First-principles data

crystal, symmetry, system, functional, remark, result, experimental value
MnRh4, I4/m, -, DFT-PBEsol, not the ground state, bulk modulus B 245 GPa, -
Al2S2Te, I41md, -, DFT-r2SCAN, -, formation energy -1.1 eV per atom, -
MnIn, Pm-3m, -, DFT-r2SCAN, not the ground state; without LO-TO splitting, highest-frequency Γ mode without LO–TO splitting 173 cm⁻¹, -
SrSc2TiO6, P-3m1, -, DFT-PBEsol, -, CBM effective mass 2.11 mₑ, -
Y3TiO, Pm-3m, -, DFT-HSE06, doubtful: it includes the strain energy of another functional's geometry, formation energy -1.1 eV per atom, -
Ba2ZrSnO6, Fm-3m, at 6 GPa, MS-B86bl, -, theoretical minimum vertical band gap 4.708 eV, "BaZr0.5Sn0.5O3 (alloy, Pm-3m) at ambient pressure: band gap = 4.2 eV (UV-vis diffuse reflectance at room temperature)"
TiMoS3Se, P3m1, under uniaxial strain of +2.25% in the [11-20] direction, HSE06+D3(BJ), -, theoretical VBM–CBM gap 0.0 eV, -
Li3Zr3PdPt2Ga3, Imm2, -, PET-OMat-S+D3(BJ) (machine-learned potential), -, bulk modulus B 135 GPa, -
NaLiH4O2BrI, Pm, -, r2SCAN+D3(BJ)-ATM, -, CBM effective mass 0.37 mₑ, -
Ba2Ru2RhAuB4, C222, -, DFT-PBEsol, -, elastic Debye temperature θD 341.7 K, -
YScIn2N4, P-42m, -, DFT-PBEsol, -, bulk modulus B 132 GPa, -
CrMoRu, Imma, -, N12, -, formation energy 0.2 eV per atom, -